monoclinic ZrTi₂WC₄ (C2/m)
functional: SOGGA11
average volume per atom: 11.0 Å³/atom

tetragonal MgAt₂ (I4̄2d)
functional: PBEsol
directionally averaged hole effective mass (harmonic mean): 0.574 m_e
Voigt–Reuss–Hill shear modulus: 4.10 GPa
aggregate Young's modulus Y (VRH): 10.49 GPa
single-crystal elastic constant C11: 11.59 GPa
single-crystal elastic constant C12: 3.81 GPa

tetragonal antimony tritelluride (Sb₂Te₃) (I4₁md)
functional: PET-OMat-S (machine-learned potential)
remark: without LO-TO splitting
ω_max(Γ): 154 1/cm
observed: Sb2Te3 (rhombohedral, R-3m): highest zone-centre phonon 165 cm⁻¹ (Raman spectroscopy)

orthorhombic AgPSe (Pnma)
functional: MACE-MPA-0 (machine-learned potential)
average volume per atom: 23.1 Å³/atom

tetragonal CaHf₂Pt₃ (P4/mmm)
functional: N12
enthalpy of formation: -0.94 eV per atom

tetragonal Hf₄RuRh (P4/mmm)
functional: HSE06
calculated Eg: 0.00 eV

rhombohedral PbRhF₆ (R3̄m)
functional: r²SCAN
net magnetization: 0.12 μB per atom

PrAgAl3 (I4mm)
functional: PBEsol
net magnetization: 0.44 μB per atom

hexagonal lutetium trifluoride (LuF₃) (P6₃/mmc)
functional: SCAN
remark: doubtful
directionally averaged hole effective mass (harmonic mean): 2.249 m_e

monoclinic InAl₂Ga₂P₃As₂ (Cm)
functional: PBEsol
enthalpy of formation: -0.38 eV per atom

karrooite (magnesium dititanate), +1.6% biaxial strain in the (010) plane, other dimensions held
functional: HSE06
calculated minimum direct band gap: 4.437 eV
observed: unstrained MgTi2O5 (pseudobrookite, Cmcm): band gap 3.4 eV

tetragonal lead oxymolybdate (Pb₂MoO₅) (I4mm)
functional: AM05
remark: doubtful
conduction-band effective mass: 4.61 m_e